DFT results

compound & space group & case & method & volume [Å³/atom] & measured \\
\hline
ScAuGe & P63mc & at 10 GPa & PET-OMat-S (machine-learned potential) & 17.5 & ScAuGe (P63mc) at ambient pressure: volume = 18.34 Å³/atom (diffraction) \\
tetragonal Li4SO & P4/mmm & - & DFT (LDA) & 11.1 & - \\
rock-salt lithium fluoride & - & - & DFT-PBEsol & 8.0 & volume = 8.17 Å³/atom (diffraction) \\
B3 beryllium selenide & - & - & DFT-PBEsol & 16.9 & - \\
CaCuO2 & P4/mmm & +1% biaxial strain in the (100) plane & PET-OMat-S (machine-learned potential) & 12.2 & - \\
cubic LiH (lithium hydride) & Fm-3m & - & PET-OMAD-S (machine-learned potential) & 7.8 & volume = 8.45 Å³/atom (diffraction) \\
rutile tin(IV) oxide & - & at a pressure of 12 GPa & LAK & 11.6 & SnO2 (P42/mnm) at ambient pressure: volume = 11.91 Å³/atom (diffraction) \\
Li2AuGe & F-43m & - & DFT (r2SCAN) & 14.7 & volume = 14.68 Å³/atom (diffraction) \\
trigonal SrCd2Sb2 & P-3m1 & - & DFT (r2SCAN) & 30.8 & volume = 30.04 Å³/atom (diffraction) \\
hexagonal YSeH & P-6m2 & +1.6% [11-20] uniaxial strain & DFT (r2SCAN) & 16.8 & - \\
C & Fd-3m & -0.8% uniaxial strain along [001] & DFT-PBEsol & 5.6 & unstrained C (Fd-3m): volume = 5.67 Å³/atom (323 K, diffraction) \\
rock-salt lanthanum monosulphide & Fm-3m & - & DFT (r2SCAN) & 25.5 & volume = 24.24 Å³/atom (diffraction) \\
rhombohedral PbSnSe2 & R-3m & - & DFT-PBEsol & 27.4 & - \\
cubic titanium(IV) carbide & - & ε_biax = -0.8% in the (110) plane & GFN1-xTB (tight binding) & 9.7 & unstrained TiC (Fm-3m): volume = 10.13 Å³/atom (diffraction) \\
zinc-blende SiGe & - & ε_biax = -0.5% in the (001) plane & Tersoff (force field) & 21.1 & - \\
cubic rhenium(VI) oxide & Pm-3m & ε_biax = -2% in the (111) plane & DFT (r2SCAN) & 12.9 & unstrained ReO3 (Pm-3m): volume = 13.02 Å³/atom (diffraction) \\
CaGaGeH & P3m1 & - & DFT-PBEsol & 17.0 & volume = 17.90 Å³/atom (diffraction) \\
hexagonal SrSi2 (strontium disilicide) & P6/mmm & - & DFT-PBEsol & 22.0 & SrSi2 (P4132): volume = 23.26 Å³/atom (diffraction) \\
stishovite (silicon(IV) oxide) & P4_2/mnm & -2% [110] uniaxial strain & non-SCC DFTB (tight binding) & 7.4 & unstrained SiO2 (P42/mnm): volume = 7.79 Å³/atom (diffraction) \\
L12 ScRh3 & - & - & PET-OMAD-S (machine-learned potential) & 14.5 & volume = 14.83 Å³/atom (diffraction) \\
tetragonal ScInN2 & P-4m2 & ε_biax = -2% in the (001) plane & DFT (LDA) & 14.3 & - \\
tetragonal CsAuBr3 perovskite & I4/mmm & - & DFT-PBEsol & 32.9 & - \\
TiRe & Pm-3m & - & DFT-PBEsol & 14.6 & volume = 14.95 Å³/atom (diffraction) \\
cubic cadmium difluoride & - & ε_biax = +0.75% in the (001) plane & DFT-PBE & 13.9 & unstrained CdF2 (Fm-3m): volume = 13.03 Å³/atom (diffraction) \\
zinc-blende ZnS & F-43m & ε_biax = +1% in the (001) plane & DFT-PBE & 20.3 & unstrained ZnS (F-43m): volume = 19.84 Å³/atom (diffraction) \\
Cu3Au-type Pt3Sn & - & ε_biax = +1% in the (001) plane & r²SCAN+SOC & 16.4 & unstrained Pt3Sn (Pm-3m): volume = 16.00 Å³/atom (diffraction) \\
2H-aluminium nitride & - & - & DFT (LDA) & 10.1 & volume = 10.43 Å³/atom (diffraction) \\
CsCl-type BeRh & - & - & DFT-PBEsol & 10.4 & - \\
spinel zinc indate & Fd-3m & - & revPBE+D3(BJ) & 13.1 & - \\
zinc-blende lithium iodide & F-43m & - & PET-OMAD-S (machine-learned potential) & 31.7 & LiI (Fm-3m): volume = 27.00 Å³/atom (diffraction) \\
NaLi2Co3O6 & C2/m & - & DFT-PBE & 8.8 & - \\
LiBaF3 & Pm-3m & +1% uniaxial strain along [001] & DFT (LDA) & 11.9 & - \\